Simulation summary

formula  space group  case  experimental value  functional  remark  result
ordered AlP0.375As0.625  No. 3  -  -  GFN1-xTB (tight binding)  -  bulk modulus 69 GPa
CuPt-ordered InP0.5As0.5  -  -2% (0001) biaxial strain  -  PBEsol  without LO-TO splitting  highest zone-center phonon 311 cm⁻¹
Mg3Hg3Se2Te4  No. 156  -  -  PET-MAD-S 1.6 (machine-learned potential)  -  elastic constant C44 12.12 GPa; Poisson's ratio (Hill average) 0.351; longitudinal speed of sound in a polycrystal 3.204 km/s; transverse speed of sound in a polycrystal 1.535 km/s; elastic Debye temperature 161.5 K
CuPdNiGa  No. 216  -  -  PBE  -  volume 13.1 Å³ per atom
ordered CuGa0.5Al0.5O2  No. 164  -1% (0001) biaxial strain  -  PBEsol  -  energy relative to the unstrained cell 2.303 meV/atom; mean in-plane stress, positive in tension -3.255 GPa
Ta2TiVC4  No. 12  uniaxial [010] strain of +2%  -  PET-MAD-S 1.6 (machine-learned potential)  -  volume 10.4 Å³ per atom
cubic GeSe  -  -  -  r²SCAN  -  shear modulus (Hill average) 48.93 GPa; Young's modulus (Hill average) 116.5 GPa; elastic constant C11 174.5 GPa; elastic constant C12 6.97 GPa; elastic constant C44 33.62 GPa; Poisson's ratio (Hill average) 0.191
PbHgTe2  No. 115  -  -  MACE-MPA-0 (machine-learned potential)  -  lowest optical phonon at the zone centre (negative if imaginary) 22.80 cm⁻¹
CdSnO2  P4/mmm  -  -  revTPSS  -  density of states within about 0.2 eV of the Fermi level 0.122 states/eV per atom
YNbO4  P21/c  -  YNbO4 (C2/c): density = 5.52 g/cm³  r²SCAN  -  density 5.187 g/cm³; mean distance to the nearest neighbour 2.010 Å; lattice constant a 5.836 Å; lattice constant b 4.970 Å; lattice constant c 5.786 Å; β of the conventional cell 110.3 °
PtFe  No. 221  -  PtFe (L1_0, P4/mmm): saturation moment per atom = 1.7 μB (approximate value, magnetometry)  PBE  not the ground state  magnetic moment 1.72 μB per atom
Ti3MoCo2  No. 42  uniaxial [100] strain of +3%  -  PBE  -  density of states within about 0.2 eV of the Fermi level 1.276 states/eV per atom; energy relative to the unstrained cell 7.393 meV/atom; uniaxial stress, positive in tension 5.869 GPa
MnCo2Ni  P4mm  -  -  PBE  -  density 8.801 g/cm³; mean distance to the nearest neighbour 2.467 Å; lattice constant a 2.485 Å; mean distance from the Mn site to its 12 nearest neighbours 2.499 Å
Pb2HfTiO6  Pmm2  -0.8% biaxial strain in the (001) plane  -  PBE+U  -  electron effective mass 0.32 electron masses
In6PAs2Sb3  Cm  -  -  MACE-MPA-0 (machine-learned potential)  -  bulk modulus 42 GPa
ordered Ba0.5Sr0.5Hf0.5Zr0.5O3  No. 216  -  -  r²SCAN  -  electron effective mass 0.51 electron masses
Cr3C2N  No. 189  -0.8% (0001) biaxial strain  -  PBE  doubtful  strain normal to the (0001) plane 0.324 %
AgAl  No. 166  using the InAl cell parameters  -  PBEsol  -  mean distance to the nearest neighbour 3.054 Å; mean distance from the Ag site to its 12 nearest neighbours 3.108 Å
RuPdPtNi  No. 47  -  -  PBEsol  -  density of states within about 0.2 eV of the Fermi level 1.516 states/eV per atom; mean Fermi velocity 2.958 10⁵ m/s
InAlO3  No. 160  -2.25% (10-10) biaxial strain  -  MACE-MPA-0 (machine-learned potential)  -  lowest optical phonon at the zone centre (negative if imaginary) 179.7 cm⁻¹
TaNb2N3  No. 164  -  -  PBE  -  formation energy -0.95 eV per atom
HfNbNi6  No. 187  -  -  MACE-MPA-0 (machine-learned potential)  -  lowest optical phonon at the zone centre (negative if imaginary) 98.41 cm⁻¹
TiNbN2  No. 123  -  -  PBE  -  density of states within about 0.2 eV of the Fermi level 0.466 states/eV per atom; mean Fermi velocity 7.849 10⁵ m/s
ordered Cd0.25Zn0.75S  No. 156  using the MgZn3S4 cell parameters  Cd0.25Zn0.75S (alloy, P63mc): band gap = 3.2 eV (film, optical absorption)  HSE06@PBE  -  calculated smallest direct gap 2.785 eV
CdHgTe2  P-4m2  +2% uniaxial strain along [100]  -  PW91  -  energy relative to the unstrained cell 1.497 meV/atom; uniaxial stress, positive in tension 0.708 GPa
ordered Hg0.5Zn0.5S0.5Se0.5  No. 160  +2% (0001) biaxial strain  -  Stillinger-Weber (force field)  -  energy relative to the unstrained cell 6.780 meV/atom; mean in-plane stress, positive in tension 2.293 GPa
MgGeO2  No. 99  at p = 1.5 GPa  -  HSE06@PBE  -  calculated smallest direct gap 2.547 eV
ordered CsSn0.5Ge0.5I3  No. 83  -  -  PBEsol  without LO-TO splitting  highest zone-center phonon 125 cm⁻¹
BaSrTi2O6  Fm-3m  -0.75% biaxial strain in the (001) plane  BaSrTi2O6 (alloy, Pm-3m): smallest direct gap = 3.96 eV (film, optical transmittance)  PBE  -  calculated smallest direct gap 1.773 eV
KScTi2O6  No. 38  -  -  PBEsol  doubtful  electron effective mass 1.81 electron masses
HfPtS4  P2/m  -0.75% biaxial strain in the (100) plane  -  PBE+D3(BJ)  -  lowest optical phonon at the zone centre (negative if imaginary) -82.59 cm⁻¹
GaB7N8  Imm2  -  -  rev-vdW-DF2  -  volume 9.8 Å³ per atom